At the r2SCAN+D3(BJ) level, TaHf$_{3}$S$_{2}$Se$_{6}$ (#10) shows a density of states within about 0.4 eV of the Fermi level of 0.295 states/eV per atom.
In the lab, undoped Sn3PO4F3 (R3) shows a band gap of 4.31 eV (powder, 295 K, diffuse reflectance). At the HLE17 level, Si$_\text{P}$ in Sn$_{3}$PO$_{4}$F$_{3}$ (#146) (1/4 substitution) shows a calculated widest gap near the Fermi level of 4.606 eV and a calculated gap between filled and empty levels of 0.000 eV.